DFT results

Within GGA-PBEsol, Rb2PdF6 (space group Fm-3m) (-2% biaxial strain in the (001) plane) is found to have a density ρ of 4.246 g/cm^3, a mean nearest-neighbour (NN) spacing of 2.159 angstrom, a min. Rb–1NN distance of 2.976 angstrom, a longest Rb bond length in the first coordination shell of 3.026 angstrom and a lattice strain Δd/d0 of the (001) planes of 1.661 %. cubic MgAg6Cl8 (space group Fm-3m) (-1.6% biaxial strain in the (110) plane) was studied in GGA-PBEsol, where its density ρ equals 5.001 g/cm^3, its mean nearest-neighbour (NN) spacing equals 2.593 angstrom, its min. Cl–1NN distance equals 2.510 angstrom, its longest Cl bond length in the first coordination shell equals 2.769 angstrom and its lattice strain Δd/d0 of the (110) planes equals 2.429 %. tetragonal Ge2ZrSiO6 (space group P4/mmm) was studied in r²SCAN, where its density ρ equals 5.095 g/cm^3, its mean nearest-neighbour (NN) spacing equals 1.996 angstrom, its lattice parameter a equals 3.962 angstrom, its c-axis length equals 7.488 angstrom and its average Si-site bond length (6 nearest neighbors) equals 1.867 angstrom. rhombohedral silver indium sulfide (space group R-3m) was studied in GGA-PBE, where its density ρ equals 5.853 g/cm^3, its mean nearest-neighbour (NN) spacing equals 2.704 angstrom, its lattice parameter a equals 3.820 angstrom, its c-axis length equals 19.32 angstrom and its average In-site bond length (6 nearest neighbors) equals 2.676 angstrom. In the lab, it shows a = 3.772, c = 19.349 Å (293 K, synchrotron powder X-ray diffraction). In the lab, AgInS2 (chalcopyrite, I-42d) shows a density of 5 g/cm³ (low-temperature form). cubic LiCa2ReO6 (space group Fm-3m) was studied in GGA-PBEsol, where its density ρ equals 5.526 g/cm^3, its mean nearest-neighbour (NN) spacing equals 2.037 angstrom, its lattice parameter a equals 7.628 angstrom and its average Ca-site bond length (12 nearest neighbors) equals 2.697 angstrom. tetragonal ZnLaYO4 (space group I4mm) was studied in GGA-PBE, where its density ρ equals 6.304 g/cm^3, its mean nearest-neighbour (NN) spacing equals 2.086 angstrom, its lattice parameter a equals 3.906 angstrom, its c-axis length equals 12.34 angstrom and its average Zn-site bond length (6 nearest neighbors) equals 2.066 angstrom. Within GGA-PBE, rhombohedral Sc3BN4 (space group R-3m) is found to have a density ρ of 4.199 g/cm^3, a mean nearest-neighbour (NN) spacing of 2.131 angstrom, a lattice parameter a of 3.071 angstrom, a c-axis length of 29.30 angstrom and an average B-site bond length (6 nearest neighbors) of 2.010 angstrom. Within r²SCAN, tetragonal TaZrN (space group P4/nmm) is found to have a density ρ of 10.70 g/cm^3, a mean nearest-neighbour (NN) spacing of 2.219 angstrom, a lattice parameter a of 3.105 angstrom, a c-axis length of 9.216 angstrom and a first-shell ⟨d⟩ at the Zr site of 2.264 angstrom. Within GGA-PBEsol, rhombohedral GaLuO3 (space group R3c) is found to have a density ρ of 8.676 g/cm^3, a mean nearest-neighbour (NN) spacing of 1.991 angstrom, a lattice parameter a of 5.341 angstrom, a c-axis length of 13.61 angstrom and an average Lu-site bond length (6 nearest neighbors) of 2.240 angstrom. In experiments on GaLuO3 (phase not stated), the density is 8.8 g/cm³. CuAu-ordered InGaSb2 was studied in GGA-PBEsol, where its density ρ equals 5.628 g/cm^3, its mean nearest-neighbour (NN) spacing equals 2.707 angstrom, its lattice parameter a equals 4.468 angstrom, its c-axis length equals 6.326 angstrom and its average Sb-site bond length (4 nearest neighbors) equals 2.739 angstrom. Within GGA-PBE, orthorhombic HCrO2 (space group Pnma) is found to have a density ρ of 4.253 g/cm^3, a mean nearest-neighbour (NN) spacing of 1.401 angstrom, a lattice parameter a of 9.856 angstrom, a lattice parameter b of 3.010 angstrom, a c-axis length of 4.474 angstrom and an average Cr-site bond length (6 nearest neighbors) of 2.007 angstrom. In experiments on it, the density is 4.286 g/cm³ (bracewellite, X-ray density) and a = 9.86 Å (powder, X-ray diffraction, on the paper's own axes). Within GGA-PBE, hexagonal cobalt(II) telluride (space group P63/mmc) is found to have a density ρ of 8.720 g/cm^3, a mean nearest-neighbour (NN) spacing of 2.629 angstrom, a lattice parameter a of 3.932 angstrom, a c-axis length of 5.307 angstrom and an average Co-site bond length (8 nearest neighbors) of 2.635 angstrom. As measured, it has a density of 8.8 g/cm³ (hexagonal, 298 K) and a = 3.886, c = 5.36 Å (NiAs type). pyrochlore lanthanum zirconate (+4.5% uniaxial strain along [001]) was studied in r²SCAN, where its density ρ equals 5.898 g/cm^3, its mean nearest-neighbour (NN) spacing equals 2.179 angstrom, its min. O–1NN distance equals 2.098 angstrom, its longest O bond length in the first coordination shell equals 2.358 angstrom and its mean transverse normal strain equals -1.212 %. Experiment gives unstrained La2Zr2O7 (pyrochlore, Fd-3m) a density of 6.07 g/cm³ (single crystal, X-ray density, X-ray diffraction). Within r²SCAN, nickeline (nickel arsenide) (space group P63/mmc) is found to have a density ρ of 7.878 g/cm^3, a mean nearest-neighbour (NN) spacing of 2.428 angstrom, a lattice parameter a of 3.601 angstrom, a c-axis length of 5.016 angstrom and an average Ni-site bond length (8 nearest neighbors) of 2.448 angstrom. When NiAs (P63/mmc) is measured, the density is 7.8 g/cm³ (niccolite) and a = 3.619, c = 5.025 Å (nickeline). trigonal InAlSb2 (space group P3m1) was studied in GGA-PBEsol, where its density ρ equals 5.038 g/cm^3, its mean nearest-neighbour (NN) spacing equals 2.707 angstrom, its lattice parameter a equals 4.465 angstrom, its c-axis length equals 7.356 angstrom and its average In-site bond length (4 nearest neighbors) equals 2.790 angstrom. Within GGA-PBE, B3 aluminum phosphide (+2.4% uniaxial strain along [110]) is found to have a density ρ of 2.279 g/cm^3, a mean nearest-neighbour (NN) spacing of 2.385 angstrom, a min. Al–1NN distance of 2.385 angstrom, a longest Al bond length in the first coordination shell of 2.403 angstrom and a mean transverse normal strain of -0.605 %. In experiments on unstrained AlP (cubic, F-43m), the density is 2.4 g/cm³ (300 K). hexagonal dinickel germanide (space group P63/mmc) was studied in GGA-PBEsol, where its density ρ equals 9.201 g/cm^3, its mean nearest-neighbour (NN) spacing equals 2.365 angstrom, its lattice parameter a equals 3.974 angstrom, its c-axis length equals 5.014 angstrom and its first-shell ⟨d⟩ at the Ni site equals 2.559 angstrom. Experimentally, Ni2Ge (P63/mmc) has a = 3.95, c = 5.04 Å (NiAs type, composition may deviate from nominal). Within PBE+D3(BJ), trigonal Hf2S3Se (space group P3m1) is found to have a density ρ of 6.507 g/cm^3, a mean nearest-neighbour (NN) spacing of 2.564 angstrom, a lattice parameter a of 3.640 angstrom, a c-axis length of 11.83 angstrom and an average Hf-site bond length (6 nearest neighbors) of 2.575 angstrom. tetragonal SnPb2Ge3 (space group I-4m2) was studied in GGA-PBEsol, where its density ρ equals 6.802 g/cm^3, its mean nearest-neighbour (NN) spacing equals 2.697 angstrom, its lattice parameter a equals 4.414 angstrom, its c-axis length equals 18.82 angstrom and its average Pb-site bond length (4 nearest neighbors) equals 2.726 angstrom. Within GGA-PBEsol, defect chalcopyrite cadmium indium selenide is found to have a density ρ of 5.575 g/cm^3, a mean nearest-neighbour (NN) spacing of 2.605 angstrom, a lattice parameter a of 5.831 angstrom, a c-axis length of 11.53 angstrom and an average Cd-site bond length (4 nearest neighbors) of 2.638 angstrom. When CdIn2Se4 (I-4) is measured, the density is 5.54 g/cm³ (β) and a = 5.81, c = 11.62 Å (β). Within r²SCAN, trigonal Na2PtC2 (space group P-3m1) is found to have a density ρ of 4.870 g/cm^3, a mean nearest-neighbour (NN) spacing of 1.957 angstrom, a lattice parameter a of 4.487 angstrom, a c-axis length of 5.184 angstrom and an average Na-site bond length (3 nearest neighbors) of 2.648 angstrom. In experiments on Na2PtC2 (P-3m1), a = 4.503, c = 5.205 Å (powder). trigonal LaBiLu2O6 (space group P-3m1) was studied in GGA-PBE, where its density ρ equals 8.184 g/cm^3, its mean nearest-neighbour (NN) spacing equals 2.224 angstrom, its lattice parameter a equals 3.770 angstrom, its c-axis length equals 13.09 angstrom and its average Lu-site bond length (2 nearest neighbors) equals 2.167 angstrom. Within LDA, Ba4Bi3 (space group I-43d) is found to have a density ρ of 6.938 g/cm^3, a mean nearest-neighbour (NN) spacing of 3.497 angstrom, a lattice parameter a of 10.40 angstrom and an average Ba-site bond length (9 nearest neighbors) of 3.727 angstrom. As measured, Ba4Bi3 (I-43d) has a = 10.55 Å (diffraction). Within r²SCAN, orthorhombic zinc metasilicate (space group Pbcm) is found to have a density ρ of 3.374 g/cm^3, a mean nearest-neighbour (NN) spacing of 1.683 angstrom, a lattice parameter a of 9.360 angstrom, a lattice parameter b of 10.87 angstrom, a c-axis length of 5.475 angstrom and an average Zn-site bond length (6 nearest neighbors) of 2.204 angstrom. Experimentally, ZnSiO3 (ilmenite, R-3) has a density of 5.253 g/cm³ (X-ray density, powder X-ray diffraction).